DFT results

When Ca<sub>4</sub>NiPd<sub>3</sub>Zn<sub>2</sub> (C2, #5) is calculated with HSE06, the density of states within about 0.2 eV of the Fermi level is 0.338 states/eV per atom.

When NaUO<sub>4</sub> (R-3m, #166) is calculated with PBEsol, the energy of formation is -2.51 eV/atom.

We ran rVV10 on C<sub>10</sub>H<sub>11</sub>NTe (P-1, #2) (under an applied pressure of 2 GPa) (remark: doubtful: the cell isn't fully relaxed) and found that its volume is 9.3 Å³/atom. As measured, C10H11NTe (P-1) at ambient pressure has a volume of 11.24 Å³/atom (294 K, diffraction).

We ran PBEsol on Mg<sub>4</sub>Zn<sub>3</sub>O<sub>7</sub> (R-3m, #166) (biaxially strained by -2% in the (0001) plane) and found that its mean electron mass is 0.33 m_e.

When KLaHf<sub>2</sub>O<sub>6</sub> (Fm-3m, #225) is calculated with r2SCAN, the density is 7.622 g/cm³, the mean distance to the nearest neighbour is 2.218 Å, the lattice constant a is 8.192 Å and the shortest distance from Hf to another atom is 2.048 Å.

When HfSeBr<sub>2</sub> (R3m, #160) is calculated with PBEsol (remark: doubtful: it relaxed to a cell whose proportions differ from the given one's by over 8%), the elastic constant C13 is 8.05 GPa, the elastic constant C33 is 13.87 GPa, the elastic constant C44 is 8.78 GPa, the Poisson's ratio (Hill average) is 0.308, the longitudinal speed of sound in a polycrystal is 2.261 km/s and the transverse speed of sound in a polycrystal is 1.192 km/s.

When FePd (Pm-3m) is calculated with EAM (force field) (remark: not the ground state; without LO-TO splitting), the top optical phonon is 226 cm-1.

We ran PBEsol on Zr4SiN5 (R-3m) (at 4 GPa) and found that its density of states within about 0.2 eV of the Fermi level is 0.337 states/eV per atom.